Computed values

According to DFT (PBEsol), the Mg-Sc-Ti-Ni compound MgScTi4Ni6 (I4/mmm) has a calculated VBM–CBM gap of 0.0 eV. According to HSE06 hybrid DFT, the La-Pd-Ga compound LaPdGa (P-62m) has a calculated VBM–CBM gap of 0.0 eV. At the HSE06 hybrid DFT level, a film with its surfaces parallel to the (101) planes of Ta-Ir compound TaIr (~11 Å slab cut parallel to the {210} planes of the cubic parent structure) shows a calculated VBM–CBM gap of 0.0 eV. According to DFT (PBEsol), TaWGe (tantalum tungsten germanide) (P-62m) has a calculated VBM–CBM gap of 0.0 eV. According to HSE06 hybrid DFT, Ag2HgS4Si (Pmn2_1) has a calculated VBM–CBM gap of 1.7 eV. At the sX-LDA level, the (100) surface of Na4InBr5 (sodium indium bromide) (I4/m) (film 19.2 angstroms in thickness) shows a calculated VBM–CBM gap of 2.7 eV. According to HSE12s, the (001) surface of Ti2ZnO (titanium zinc oxide) (Cmcm) (film 10.3 angstroms in thickness) has a calculated VBM–CBM gap of 0.0 eV. Measurements on Ba2ThS6 (P42/nmc) find a band gap of 2.46 eV (optical measurement). At the HSE06 hybrid DFT level, Ba2ThS6 (P42/nmc) shows a calculated VBM–CBM gap of 2.4 eV. As measured, bulk LiO (P63/mmc) has an optical gap of 3.0 eV (powder, 295 K, UV/Vis diffuse reflectance). At the HSE12s level, the (001) surface of LiO (lithium oxide) (Pnma) (film 12.3 angstroms in thickness) shows a calculated VBM–CBM gap of 4.3 eV. At the HSE06 hybrid DFT level, the (010) surface of K2PtSb2 (potassium platinum antimonide) (Cmcm) (film 14.5 angstroms in thickness) shows a calculated VBM–CBM gap of 1.1 eV. According to DFT (PBEsol), ordered Ga0.4Al0.6P (100) (C2) (film 4.3 angstroms in thickness) has a calculated VBM–CBM gap of 1.0 eV. At the r²SCAN+SOC level, TaNbMoP3 (tantalum niobium molybdenum phosphide) (Amm2) shows a calculated VBM–CBM gap of 0.0 eV.